Simulation summary

With DFT-PBEsol, we obtain for In₄NPSb₂ (space group P3m1) a density of states within about 0.2 eV of the Fermi level of 0.203 states/eV per atom.

Calculations on perovskite SrVO₃ (under +6.75% shear between [110] and [001]) with DFT (LDA) (remark: doubtful: the k-mesh, or the interpolation on it, may be too coarse) yield a spin polarisation near the Fermi level of 9.91 % and a largest spin moment on one atom of 0.271 μB.

Calculations on LaRu₃Ni₂ (space group P6/mmm) with DFT-HSE06 (remark: doubtful: it includes the strain energy of another functional's geometry) yield a formation energy of -0.01 eV/atom.

With MACE-MPA-0 (machine-learned potential), we obtain for Sc₃ZrPt₂ (space group P4/mmm) a volume of 19.6 Å³/atom.

Calculations on Cd₃SnO (space group Pm3̄m) with optB88-vdW yield a density of states within about 0.2 eV of the Fermi level of 0.426 states/eV per atom, an elastic constant C11 of 73.73 GPa, an elastic constant C12 of 60.77 GPa and an elastic constant C44 of -6.28 GPa.

Calculations on YRu₃AlSn (space group P6₃/mmc) (under biaxial strain of +3.6% in the (0001) plane) with MACE-MPA-0 (machine-learned potential) yield a volume of 18.8 Å³/atom.

With DFT-r2SCAN, we obtain for Nb3Pd4 (space group I4/mmm) a density of states within about 0.2 eV of the Fermi level of 0.740 states/eV per atom.

Calculations on C₁₂H₁₀Cl₂HgN₂O₄ (space group P1̄) with HSE06+D3(BJ) yield an electron effective mass of 6.03 m_e.

Calculations on NiCu₂ (space group Cmcm) with MACE-MPA-0 (machine-learned potential) yield a shear modulus (Hill average) of 57.52 GPa, a Young's modulus (Hill average) of 152.6 GPa, a Poisson's ratio (Hill average) of 0.327, a longitudinal speed of sound in a polycrystal of 5.015 km/s, a transverse speed of sound in a polycrystal of 2.545 km/s and an elastic Debye temperature of 375.4 K.

With Stillinger-Weber (force field), we obtain for cinnabar CdTe (space group P3₁21) (under +1.2% shear between [112̄0] and [0001]) an energy relative to the unstrained cell of 0.048 meV/atom and a shear stress of 0.039 GPa.

Calculations on MoPtPdCu (space group F4̄3m) with EAM (force field) (remark: doubtful: the cell is unstable against strain in DFT) yield a shear modulus (Hill average) of 24.37 GPa, a Young's modulus (Hill average) of 69.56 GPa, an elastic constant C11 of 162.3 GPa, an elastic constant C12 of 157.4 GPa, an elastic constant C44 of 69.96 GPa and a Poisson's ratio (Hill average) of 0.427.

Calculations on AlB₆As₇ (space group R3) with DFT-HSE06 yield a formation energy of -0.10 eV/atom.

Calculations on Sc2CuC2 (space group C2/m) (-3% uniaxial strain along [001]) with DFT-r2SCAN yield a longest distance from Sc to its first shell of neighbours of 2.418 Å and a mean transverse strain of 0.947 %.

Calculations on LiAgAl₂Sn₂Se₈ (space group Imm2) with TASK yield an onset of strong absorption (10 per μm) of 3.084 eV, a reflectance at 589 nm of 21.24 %, a refractive index at 589 nm of 2.673, an extinction coefficient at 589 nm of 0.289, a refractive index at 193 nm of 2.731 and an extinction coefficient at 193 nm of 1.910.

With B1WC, we obtain for BaAsP₂ (space group P1̄) a calculated smallest direct gap of 1.596 eV.

Calculations on In₇P₂As₃Sb₂ (space group R3m) (ε_[0001] = +0.5%, uniaxial) with DFT-HSE06 yield a calculated band gap of 0.00 eV.

With PBEsol+DMFT, we obtain for CoAlGe (space group I-4m2) a largest lasting moment of a d shell in the paramagnet of 0.136 μB, a largest instantaneous moment of a d shell of 1.311 μB and a mass enhancement of the quasiparticles of 1.244.

Calculations on C7H10O5 (space group P1) with rVV10 yield a volume of 8.3 Å³/atom. Experimentally, it has a volume of 8.71 Å³/atom (100 K, diffraction).

Calculations on RuRhCo (space group P3m1) with DFT-PBEsol yield a magnetic moment of 0.60 μB/atom.

With DFT-PBEsol, we obtain for A15 Nb₃Te a density of states within about 0.2 eV of the Fermi level of 0.520 states/eV per atom.

Calculations on Cd₇BeS₆Se₂ (space group P3m1) (under biaxial strain of -2% in the (112̄0) plane) with DFT-r2SCAN yield a hole mass (harmonic mean over directions) of 0.480 m_e, an energy relative to the unstrained cell of 5.198 meV/atom and a mean in-plane stress, positive in tension of -1.515 GPa.

Calculations on Pb₃CdS₂Se₂ (space group R3m) with DFT-r2SCAN yield a volume of 26.3 Å³/atom.

Calculations on Co₂Ag (space group I4/mcm) with DFT-HSE06 (remark: doubtful: it includes the strain energy of another functional's geometry) yield a formation energy of 0.65 eV/atom.

With HSE06+BSE, we obtain for γ-TeO₂ (ε_[001] = +1%, uniaxial) a binding energy of the lowest direct exciton of 0.493 eV, an energy of the lowest bright exciton of 4.055 eV, an onset of strong absorption (10 per μm) of 3.877 eV, a reflectance at 589 nm of 16.18 % and a refractive index at 589 nm of 2.345. When unstrained TeO2 (P41212) is measured, the refractive index is 2.26 (at 633 nm).